MnNbVO6 [#1]; HSE06; calculated band gap 2.81 eV
K2CaSnGeS4 [#8]; HSE06; calculated band gap 1.52 eV
HfAu [Pmma]; HSE06; calculated band gap 0.00 eV
Pb4MgS5 [#166], at a pressure of 2 GPa; AK13; calculated band gap 1.43 eV
BaGa2Si2 [#164], at the lattice parameters of BaAl2Si2; PBEsol; calculated band gap 0.00 eV
CsRbLiRhBr6 [P3m1]; HSE06; calculated band gap 2.82 eV
open-framework Si (Si24), -1.6% [010] uniaxial strain; HSE06; calculated band gap 0.94 eV [expt.: unstrained Si (Si24, orthorhombic, Cmcm): band gap 1.3 eV (direct, approximate value)]
VSTe [R-3m]; PBEsol+SOC; calculated band gap 0.00 eV
AgBiO2 [C2/m]; RS-DDH; calculated band gap 2.81 eV
Sn2Pb3Se2Te3 [#160]; revPBE0; calculated band gap 1.19 eV
Hf3In [#69]; HSE06; calculated band gap 0.00 eV
CuPdAs [#216]; PBEsol+SOC; calculated band gap 0.00 eV
Ti4PAsBiSb [#10], biaxially strained by -3% in the (001) plane; HSE06; calculated band gap 0.00 eV
Hg4S2SeTe [Cm], on the lattice of Pb4S2SeTe; PBEsol; calculated band gap 0.00 eV
wolframite-type MgMoO4 [#13]; WC; calculated band gap 2.50 eV [expt.: MgMoO4 (C2/m): optical gap 4.97 eV (the energy at which the edge's Urbach tails converge, from 100 to 500 K, by optical absorption, on a single crystal)]
Sc2In2GaN5 [#166]; r2SCAN; calculated band gap 2.10 eV
CuCd2GaSe4 [#82], biaxially strained by -1.2% in the (110) plane; OFR2; calculated band gap 0.21 eV
macedonite (PbTiO3); HISS; calculated band gap 3.64 eV
CoPtSi4 [#123], at a pressure of 12 GPa; r2SCAN; calculated band gap 0.00 eV
Ca3Ag2Al [#123]; HSE06; calculated band gap 0.00 eV
Rb2SeBr4 [I4/mmm], +1% biaxial strain in the (110) plane; DD-RSH-CAM; calculated band gap 4.37 eV
VO [P4/nmm], +1.5% shear strain between [100] and [001]; HSE06; calculated band gap 0.00 eV
Zr2V2CN3 [#6]; HSE06; calculated band gap 0.00 eV
Zn6SeS5 [#189]; HSEsol; calculated band gap 1.15 eV
AgGa2Zn5 [#139]; LDA; calculated band gap 0.00 eV
Ag2SiSe3 [P21/c], -1.2% uniaxial strain along [010]; r2SCAN50; calculated band gap 4.35 eV
Li2Be2PAs [P4mm]; M06-2X; calculated band gap 3.60 eV
Mo4S3SeTe4 [#156], +1.6% (0001) biaxial strain, out-of-plane dimension fixed; r2SCAN-L; calculated band gap 0.00 eV
Na2TlBiI6 [#146]; HSE06; calculated band gap 2.83 eV
SnSi6C [#6], -2.25% (100) biaxial strain, out-of-plane dimension fixed; HSE06; calculated band gap 0.00 eV
Mg4CdZnS6 [P2/m]; HISS; calculated band gap 3.01 eV
ordered Zr0.2Ti0.8C [#87], at the lattice parameters of TaTi4C5; HSE12s; calculated band gap 0.00 eV